Calculated properties

Crystal	Space group	System	Method	Remark	Maximum zone-center phonon frequency (no LO-TO splitting) [cm-1]	experiment
orthorhombic lanthanum scandate	Pnma	+3% uniaxial strain along [100]	DFT (PBEsol)	without LO-TO splitting	645	-
Cs2Nb2I3Br3	Amm2	-1% biaxial strain in the (001) plane	DFT-LDA	without LO-TO splitting	295	-
cubic perovskite cesium magnesium fluoride	-	-	DFT-LDA	without LO-TO splitting	344	-
RuSi2	Fm-3m	-	PET-OMat-S (machine-learned potential)	without LO-TO splitting	290	-
ZrWS8	P422	-	PET-OMat-S (machine-learned potential)	without LO-TO splitting	398	-
CoNi5Cu2Al8	Cmmm	-	PET-OMat-S (machine-learned potential)	without LO-TO splitting	353	-
YAlO3	I4/mcm	-	SevenNet-l3i5 (machine-learned potential)	without LO-TO splitting	744	-
wurtzite boron arsenide	P63mc	-	MACE-MPA-0 (machine-learned potential)	without LO-TO splitting	578	BAs (zinc blende, F-43m): highest zone-centre phonon 698 cm⁻¹ (single crystal, 294 K, Raman spectroscopy)